Simulation summary

Zr2In (space group P6_3/mmc, no. 194) by r2SCAN meta-GGA → bulk resistivity at room temperature 59.1 μΩ-cm
Li3BaSr2P3 (space group R32, no. 155) by r2SCAN meta-GGA (remark: doubtful) → hole effective mass (harmonic mean over directions) 0.287 m_0
3R-CuInO2, -0.75% uniaxial strain along [11-20] by TPSS → calculated E_gap 0.44 eV
Y2AsN (space group P4/mmm, no. 123), at 2.5 GPa by HSE12 → calculated E_gap 0.00 eV
TaS2H (space group R3m) by rev-vdW-DF2 → atomic volume 15.1 Å^3/atom
Tl2Te (space group P-3m1, no. 164) by DFT (PBEsol) → atomic volume 33.7 Å^3/atom; vs lab value: Tl2Te (C2/c): volume 32.68 Å³/atom (293 K, diffraction)
TiNbC2 (space group Pmm2, no. 25) by MACE-MPA-0 (machine-learned potential) (remark: without LO-TO splitting) → maximum zone-center phonon frequency (no LO-TO splitting) 509 cm-1
LuSnSbO6 (space group P312, no. 149) by r2SCAN meta-GGA → low-frequency dielectric constant 11.8
Li2ZnSiS2Te2 (space group C2) by DFT (PBEsol) → enthalpy of formation -0.73 eV/atom
IrPtGe (space group F-43m, no. 216) by DFT-LDA → D(E) averaged from about 0.2 eV below to about 0.2 eV above E_F 0.305 states/eV per atom, mean Fermi velocity ⟨v_F⟩ 10.03 10⁵ m/s
Ag2Ru5 (space group I4/mmm) by PET-MAD-S 1.6 (machine-learned potential) → frequency of the lowest Γ-point optical mode (negative values denote imaginary frequencies) 63.13 cm-1
Sn3GeO8 (space group Immm, no. 71) by r2SCAN0 → calculated E_gap 4.43 eV